DFT results

Q: What does PBE0 give for tetragonal Br$_{2}$CdCl$_{2}$Rb$_{2}$ (I4/mmm, #139)?
A: The softest optical mode frequency at q = 0 (negative if unstable) is 40.66 1/cm.

Task: estimate the GW (G₀W₀@r²SCAN) result for Ba2ScSbO6 (Fm-3m).
Answer: calculated band gap 5.89 eV
When it is measured, the band gap is 4.2 eV (powder, diffuse reflectance).

Q: What does r²SCAN+D3(BJ)-ATM give for rhombohedral Ba$_{3}$In$_{4}$O$_{9}$ (R3, #146)?
A: The calculated band gap is 2.32 eV.

Q: What does r²SCAN give for tetragonal Fe$_{2}$MgSc$_{3}$ (P4/mmm, #123) (remark: doubtful: two programs disagree under PBEsol)?
A: The c is 10.77 Å.

Q: What does r²SCAN give for stannite Cu2MnSnSe4 (I-42m)?
A: The volume is 23.7 Å³ per atom.

Q: What does PET-MAD-S 1.6+D3(BJ) (machine-learned potential) give for Ga5As3Sb2 (R3m)?
A: The softest optical mode frequency at q = 0 (negative if unstable) is 38.00 1/cm.

Q: What does HSE06 give for monoclinic Fe$_{3}$La$_{2}$Si$_{6}$Y (C2/m, #12)?
A: The average DOS within approximately ±0.4 eV of the Fermi level is 0.545 states/eV per atom.

Task: estimate the PBEsol result for orthorhombic ordered Ta$_{0.5}$Nb$_{0.5}$Au$_{4}$ (Cmmm, #65) (remark: doubtful: it relaxed to a cell whose proportions differ from the given one's by over 8%).
Answer: bulk modulus B$_{0}$ 184 GPa